Simulation summary

Compound	Symmetry	System	Theory	Calculated lowest direct band-gap energy E_dir [eV]	measured
3R-MoSSe	-	free-standing 2D crystal, thickness of 2 layers	PBE+D3(BJ)	1.113	-
GeSiO4	Cmmm	-	DFT (PBEsol)	3.223	-
BP	P6_3/mmc	free-standing 2D crystal, thickness of 3 layers	hybrid DFT (HSE06)	0.554	BP (F-43m): smallest direct gap = 4.25 eV (film, photo- and electroreflectance)
HfGeO4	Cmmm	(100) facet, slab thickness = 9.7 Å	HSE06@PBE	2.434	-
W4S5Se3	Cm	sheet, 2 layers	HSE06@PBE	1.936	-
B2CSe	R3m	-	LAK	3.619	-
marcasite-type RuAs2	Pnnm	(010) surface, 12.3 Å film	hybrid DFT (HSE06)	1.086	-
HfZrO4	Pmmn	(010) surface, 7.1 Å film	DFT (PBEsol)	3.541	-
HfO2	-	(100)-oriented film, roughly 8 angstroms thick	HSE06@PBE	5.892	-
MgSn3O4	Amm2	sheet, 1 layer	HSE06@PBE	3.586	-
SnGeO4	P-42_1m	(100) facet, slab thickness = 9.2 Å	PBE0@PBE	4.048	-
Ga4TeSe2S	P2/m	sheet, 2 layers	PBE+D3(BJ)	1.405	-
HgCdSe2	P3m1	(11-20) facet, slab thickness = 4.4 Å	r2SCAN+D4	2.013	-
Cd3SSeTe	Imm2	-	PBE+D3(BJ)+SOC	0.216	-
zinc-blende InP	F-43m	(110) surface, 8.4 Å film	PBE+D3(BJ)	1.219	bulk InP (F-43m): band gap = 1.35 eV (300 K)
Bi2O2BrCl	Imma	sheet, 2 layers	r2SCAN+D3(BJ)	3.292	-